First-principles data

- tetragonal thallium indium telluride: DFT-PBEsol volume 31 Å³/atom [experimental value: volume 32.28 Å³/atom (diffraction)]
- greenockite (cadmium monosulfide), under 6 GPa pressure: DFT-PBEsol volume 23 Å³/atom [experimental value: CdS (P63mc) at ambient pressure: volume 25.12 Å³/atom (diffraction)]
- ordered Sc₀.₇₅Al₀.₂₅N in I4/mmm, (001) biaxial strain, ε = -0.5%: DFT-PBEsol volume 10 Å³/atom
- TiRuNiAl in P4mm: AM05 volume 13 Å³/atom
- face-centered cubic platinum: DFT-r2SCAN volume 15 Å³/atom [experimental value: volume 15.09 Å³/atom (diffraction)]
- CaC2 in I4/mmm, +0.8% biaxial strain in the (100) plane: optB88-vdW volume 16 Å³/atom [experimental value: unstrained CaC2 (P-1): volume 16.32 Å³/atom (diffraction)]
- NbTaMo in I4mm: DFT-r2SCAN volume 17 Å³/atom
- Al₂Cu in P3̄m1: rVV10 volume 15 Å³/atom [experimental value: Al2Cu (I4/mcm): volume 14.96 Å³/atom (diffraction)]
- cubic distrontium silicide: DFT-r2SCAN volume 37 Å³/atom [experimental value: Sr2Si (Pnma): volume 33.35 Å³/atom (diffraction)]
- Nowotny–Juza lithium zinc phosphide: DFT (LDA) volume 15 Å³/atom [experimental value: volume 16.08 Å³/atom (diffraction)]
- hexagonal nickel monoselenide: PET-OMat-S (machine-learned potential) volume 15 Å³/atom [experimental value: volume 15.55 Å³/atom (diffraction)]
- ordered Al₀.₅In₀.₅ in P4/mmm: DFT-r2SCAN volume 21 Å³/atom
- RbAgBr₂ in P4/mmm: DFT-PBEsol volume 31 Å³/atom
- Al₃PSb₂ in P3m1: DFT-PBE volume 27 Å³/atom
- stishovite (SiO2) in P42/mnm: DFT-PBE volume 8 Å³/atom [experimental value: volume 7.77 Å³/atom (300 K, diffraction)]
- diamond-cubic germanium: MACE-MPA-0 (machine-learned potential) volume 23 Å³/atom [experimental value: volume 22.64 Å³/atom (298 K, diffraction)]
- Zr₂TaNbN₄ in P6̄m2: MACE-MPA-0 (machine-learned potential) volume 11 Å³/atom
- TlLi₂Sb in Fm3̄m: DFT-PBEsol volume 21 Å³/atom
- ordered Mg₀.₅Cd₀.₅Te in P3m1: DFT (LDA) volume 32 Å³/atom
- Os in P63/mmc, +1.6% biaxial strain in the (0001) plane: DFT-PBE volume 15 Å³/atom [experimental value: unstrained Os (P63/mmc): volume 13.98 Å³/atom (diffraction)]
- alpha-elemental thallium: rSCAN volume 30 Å³/atom [experimental value: volume 28.04 Å³/atom (5 K, diffraction)]
- MoRuCo₂ in P4/mmm: DFT-PBE volume 13 Å³/atom
- RbLaS2 in R-3m: LAK volume 31 Å³/atom [experimental value: volume 30.54 Å³/atom (293 K, diffraction)]
- K₂Sb₂Al₂O₇ in P3̄m1: PET-OMat-S+D3(BJ) (machine-learned potential) volume 17 Å³/atom [experimental value: volume 17.00 Å³/atom (293 K, diffraction)]